Simulation summary

* CaFe2SiC (No. 63): DFT (r2SCAN) ΔHf -0.15 eV per atom
* K2GeOS2 (Cmc21): DFT (r2SCAN) ΔHf -1.36 eV per atom
* HfVAs (I4/mmm): DFT (r2SCAN) ΔHf -0.89 eV per atom
* Ti6Ge5 (No. 72): DFT (LDA) ΔHf -0.76 eV per atom [experiment: formation enthalpy -771.1 kJ/mol (powder, 298 K, Knudsen effusion mass spectrometry)]
* Mg2SeS (P-4m2): hybrid DFT (HSE06) ΔHf -1.48 eV per atom
* ScZr2Sb (I-4): r2SCAN+rVV10 ΔHf -0.62 eV per atom
* Nb3WSe8 (No. 8): r2SCAN+rVV10 ΔHf -0.90 eV per atom
* YAlGe (No. 63): DFT (r2SCAN) ΔHf -0.72 eV per atom
* UNiGa (No. 189): DFT (r2SCAN) ΔHf -0.41 eV per atom
* Tl9HoTe6 (I4/m): r2SCAN+rVV10 ΔHf -0.57 eV per atom
* Hf4BN2 (No. 166): DFT (r2SCAN) ΔHf -1.34 eV per atom
* YMnAl (No. 74): DFT (r2SCAN) ΔHf -0.38 eV per atom